[DFT-r2SCAN] Ti2FeIr2PdTl2 in P-4m2: calculated electronic band gap = 0.0 eV
[r²SCAN-L] CsCl-type CoSi in Pm-3m, -3% biaxial strain in the (001) plane: net magnetization = 0.3 μ_B/atom
[HSE06+D3(BJ)] Ti3Se2Te4 in P-3m1: calculated electronic band gap = 0.0 eV
[SevenNet-0 (machine-learned potential)] Pd3Co2AgIn2 in R3m: lowest optical-branch frequency at the BZ center (negative for an imaginary mode) = 17.90 cm-1
[DFT-HSE06] MnGeBr4 in C2/m: largest atomic spin magnetic moment = 4.657 μB
[SevenNet-l3i5 (machine-learned potential)] VPb2 in Fddd (remark: without LO-TO splitting): top zone-centre optical mode = 214 cm-1
[DFT-r2SCAN] Rh5PtNi4 in P3m1, ε = -3.6% along [0001], all other strain components zero: density of states N(E) averaged over approximately EF ± 0.2 eV = 1.294 states/eV per atom, spin polarization around the Fermi energy = -7.85 %, largest atomic spin magnetic moment = 0.939 μB
[PBEsol+D3(BJ)] C3H8ClNO4 in P2_1/c, external pressure of 4 GPa (remark: doubtful): hole eff. mass (directional harmonic avg.) = 4.263 m_e
[rev-vdW-DF2] Pt5PbP in P4/mmm, biaxial ε∥ = +1.2%, (110) plane: density of states N(E) averaged over approximately EF ± 0.2 eV = 0.352 states/eV per atom
[r²SCAN+SOC] 1T-PdTe2, biaxial ε∥ = -1.5%, (10-10) plane: volume per atom = 25 Å^3/atom [observed: unstrained PdTe2 (P-3m1): volume = 23.90 Å³/atom (113 K, diffraction)]
[DFT-HSE06] PoSe3 in Im-3m, +1.5% biaxial strain in the (001) plane: calculated electronic band gap = 0.0 eV
[DFT-HSE06] CsMg3ZnPAs2 in Pmm2, -1.5% biaxial strain in the (010) plane: calculated electronic band gap = 1.6 eV